ordered Si$_{0.5}$Sn$_{0.5}$ (Cm, #8) by PET-OMat-S (machine-learned potential) → mean atomic volume 30 Å^3/atom
C12H4F4Cl2Se2 (P-1) by PET-MAD-S 1.6+D3(BJ) (machine-learned potential) → mean atomic volume 13 Å^3/atom
Sc4ZrCd5 (P4/mmm) by HSE06 hybrid DFT → electronic density of states near the Fermi level (within about 0.2 eV) 0.600 states/eV per atom, G$_{VRH}$ 38.62 GPa, VRH-averaged elastic modulus E 99.10 GPa, elastic stiffness c11 97.98 GPa, elastic stiffness c12 65.40 GPa, elastic stiffness c13 65.57 GPa
MgCd$_{2}$S$_{2}$Se (I4mm, #107) by HSE06 hybrid DFT (remark: doubtful: it includes the strain energy of another functional's geometry) → enthalpy of formation -0.9 eV per atom
PbCdSe2 (P3m1), at 4 GPa by DFT-LDA → hole eff. mass (directional harmonic avg.) 0.809 m_0
KCoGaF$_{6}$ (P312, #149) by PET-OMat-S (machine-learned potential) → minimum optical phonon frequency ω$_{min}$ at the Γ point (imaginary modes negative) 100.6 cm^-1
Sr$_{2}$Ag$_{2}$PtO$_{2}$Se$_{2}$ (I4/mmm, #139) by r2SCAN meta-GGA → mass per unit volume 7.458 g/cm³, mean nearest-neighbour (NN) spacing 2.518 angstrom, a-axis length 4.083 angstrom, cell parameter along the c axis 20.73 angstrom, ⟨d$_{NN}$⟩ (Pt site, 4-fold coordination) 2.041 angstrom
BAl$_{6}$P$_{6}$Sb (R3m, #160) by DFT (PBEsol) → electronic density of states near the Fermi level (within about 0.4 eV) 0.109 states/eV per atom
tetragonal Pb2NbIrO6 (P4/mmm), P4/mmm chemical order, 67% hetero-pairs by r2SCAN meta-GGA → mass per unit volume 10.15 g/cm³, mean nearest-neighbour (NN) spacing 2.152 angstrom
C4H7I2NSe2 (Cc), on the lattice of C4H7I2NS2 by HSE06 hybrid DFT → electron effective mass 4.36 m_0
Ta$_{3}$Rh$_{3}$Cu$_{4}$ (P3m1, #156) by MACE-MPA-0 (machine-learned potential) → G$_{VRH}$ 49.25 GPa, VRH-averaged elastic modulus E 134.1 GPa, elastic stiffness c11 247.5 GPa, elastic stiffness c12 163.7 GPa, elastic stiffness c13 90.45 GPa, elastic stiffness c33 266.4 GPa
ZrIrNiSn (R3m, #160) by TASK → calculated bandgap energy 0.0 eV
Gd$_{2}$CN$_{2}$O$_{2}$ (P$\bar{3}$m1, #164), -0.75% biaxial strain in the (0001) plane by HSE06 hybrid DFT → magnetic moment 2.0 μB/atom
magnesium telluride (R$\bar{3}$m, #166) by rev-vdW-DF2 → hole eff. mass (directional harmonic avg.) 0.425 m_0, G$_{VRH}$ 8.69 GPa, VRH-averaged elastic modulus E 22.63 GPa, elastic stiffness c11 51.53 GPa, elastic stiffness c12 26.76 GPa
Ba$_{2}$SH$_{2}$ (I4/mmm, #139) by TASK → strong-absorption onset (α = 10 μm⁻¹) 4.590 eV, R at 589 nm 11.01 %, real part of the complex refractive index at 589 nm 1.993, imaginary part of the refractive index at 589 nm 0.000, real part of the complex refractive index at 193 nm 2.591, imaginary part of the refractive index at 193 nm 0.948
platinum carbide (R$\bar{3}$m, #166), on the lattice of PtB by DFT-LDA → electronic density of states near the Fermi level (within about 0.2 eV) 0.401 states/eV per atom, mean Fermi speed 5.200 10⁵ m/s
K$_{2}$Li$_{2}$HfTe$_{4}$ (C2/m, #12) by HISS → calculated minimum vertical band gap 1.380 eV, G$_{VRH}$ 15.43 GPa, VRH-averaged elastic modulus E 38.62 GPa, Hill-averaged Poisson ratio 0.252, polycrystalline longitudinal sound velocity 3.117 km/s, polycrystalline shear wave velocity 1.796 km/s
WIrNi4 (F-43m) by LAK → electronic density of states near the Fermi level (within about 0.2 eV) 1.028 states/eV per atom
Ti$_{4}$Mo$_{3}$ (Cm, #8) by PET-MAD-S 1.6 (machine-learned potential) → bulk modulus 145 GPa
GaAl$_{2}$N$_{3}$ (Imm2, #44) by B3LYP → calculated minimum vertical band gap 5.110 eV, median optical transition energy 10.35 eV; vs measured: GaAl2N3 (alloy, P63mc): band gap 4.87 eV (film, optical transmittance and reflectance)
ordered Cd$_{0.2}$Zn$_{0.8}$S$_{0.4}$Te$_{0.6}$ (Cm, #8) by PET-OMAD-S (machine-learned potential) (remark: without LO-TO splitting) → highest phonon wavenumber at q = 0 (without LO–TO splitting) 309 cm^-1
B$_{3}$Al$_{5}$As$_{3}$Sb$_{5}$ (R3m, #160) by vdW-DF2 → enthalpy of formation 0.0 eV per atom
CdPbAs$_{2}$ (I$\bar{4}$2d, #122) by DFT (PBEsol) → elastic stiffness c44 26.02 GPa, Hill-averaged Poisson ratio 0.329, polycrystalline longitudinal sound velocity 3.351 km/s, polycrystalline shear wave velocity 1.691 km/s, Debye temperature from elastic wave velocities 182.8 K
AgIn$_{2}$Sb (P4/mmm, #123) by BEEF-vdW → mean atomic volume 29 Å^3/atom